Calculated properties

tetragonal LaIrSi3 [I4mm, tetragonal], -3% biaxial strain in the (001) plane by r2SCAN meta-GGA -> volume per atom 17 Å³/atom [experiment: unstrained LaIrSi3 (I4mm): volume = 18.04 Å³/atom (diffraction)]
PbTi2ZrO6 [R32] by CHGNet 0.3.0 (machine-learned potential) -> volume per atom 12 Å³/atom